| compound | space group | case | theory | remark | result | observed |
|---|---|---|---|---|---|---|
| cubic BaZrO3 | Pm-3m, no. 221 | -1% [111] uniaxial strain | PBE | - | average electronic part of the relative permittivity 4.877 | unstrained BaZrO3 (Pm-3m): electronic permittivity = 4 |
| BaCaZr2O6 | I-42m, no. 121 | - | PBE | - | calculated Eg 3.8 eV | - |
| PtPd2NiSi4 | Pm, no. 6 | +2% biaxial strain in (010), no Poisson relaxation | SevenNet-0 (machine-learned potential) | - | strain energy per atom 12.35 meV atom⁻¹; average in-plane stress (σxx + σyy)/2 (tensile > 0) 6.571 GPa | - |
| NbWMo2S8 | Pmm2, no. 25 | -3% [100] uniaxial strain, lateral dimensions fixed | PBE | doubtful | average DOS within approximately ±0.4 eV of the Fermi level 0.234 states/eV per atom | - |
| MgZnZr2O6 | Cm, no. 8 | - | r²SCAN | - | mean first-shell distance at the Zr site 2.134 angstrom | - |
| WSTe | R3m | - | HSEsol | - | calculated Eg 0.9 eV | - |
| α-PbO2-type TiO2 | - | -1.5% [001] uniaxial strain | LDA | - | cell volume per atom 10 Å³ per atom | unstrained TiO2 (P42/mnm): volume = 10.38 Å³/atom (diffraction) |
| Ag4Se3 | R-3m | - | PET-OMat-S (machine-learned potential) | without LO-TO splitting | ω_max(Γ) 121 cm-1 | - |